At the r2SCAN+D3 level, BaPd(IO3)4 in P1 shows a volume of 16.3 Å^3/atom. When it is measured, the volume is 16.60 Å³/atom (293 K, diffraction).
According to HSEsol, YNiAl in P-62m has a volume of 17.6 Å^3/atom.
According to r2SCANh, cubic TiCoSn in F-43m has a volume of 17.6 Å^3/atom. Experiment gives it a volume of 17.97 Å³/atom (diffraction).
At the BEEF-vdW level, Cs3Sb2Br9 in P-3m1 shows a volume of 42.0 Å^3/atom. In the lab, Cs3Sb2Br9 (P-3m1) shows a volume of 37.80 Å³/atom (diffraction).
According to DFT-PBEsol, cubic NaBrO3 (sodium bromate) in P2_13 has a volume of 14.9 Å^3/atom. As measured, it has a volume of 15.09 Å³/atom (diffraction).
At the rVV10 level, tetragonal KAg2PS4 in I-42m shows a volume of 23.0 Å^3/atom. Experiment gives KAg2PS4 (I-42m) a volume of 22.56 Å³/atom (diffraction).
According to BEEF-vdW, ZrI3 in Pmmn has a volume of 44.4 Å^3/atom. In experiments on ZrI3 (P63/mcm), the volume is 37.78 Å³/atom (diffraction).
According to DFT (LDA), FeBr2 in P-3m1 has a volume of 22.0 Å^3/atom. In the lab, it shows a volume of 25.63 Å³/atom (293 K, diffraction).